Computed values

V2CrFe (Fm-3m) by r²SCAN -> net spin moment 0.1 μ_B/atom
AgFeZr4 (P4/mcc) by r²SCAN -> elastic tensor component C11 131 GPa, elastic tensor component C12 114 GPa, elastic tensor component C13 68.2 GPa, elastic tensor component C33 142 GPa, elastic tensor component C44 26.8 GPa, elastic tensor component C66 22.1 GPa
C15H24N2O4 (P1) by r²SCAN+rVV10 -> elastic tensor component C44 4.2 GPa, elastic tensor component C55 4.2 GPa, elastic tensor component C66 8.1 GPa, elastic tensor component C14 -1.3 GPa, elastic tensor component C15 0.3 GPa, elastic tensor component C16 2.9 GPa
Cr2NiO4 (Ima2) by r²SCAN+U -> largest sphere-integrated spin magnetisation 2.45 μB, energy of the most stable non-altermagnetic spin configuration with respect to the most stable altermagnetic one -7.7 meV per magnetic atom [lab value: Cr2NiO4 (Fddd): ordered moment 1.83 μB (for Ni, 2 K, neutron powder diffraction)]
Ti4Eu3NaO12 (Pm) by r²SCAN -> computed energy band gap 0.0 eV
ZrSeS (P21/m) by r²SCAN -> r²SCAN bandgap excluding SOC 0.87 eV [lab value: ZrSeS (P-3m1): band gap 1.46 eV (single crystal, n-type, approximate)]
In3AsTe3 (Cm) by r²SCAN+rVV10 -> shear modulus μ 17.6 GPa, elastic modulus 45.0 GPa, Poisson ratio 0.28, mass density 5.68 g cm⁻³, bulk modulus 33.3 GPa, Ranganathan–Ostoja-Starzewski anisotropy index 0.98
SnBF4 (P21/c) by r²SCAN (remark: elastically unstable) -> mass density 4.28 g cm⁻³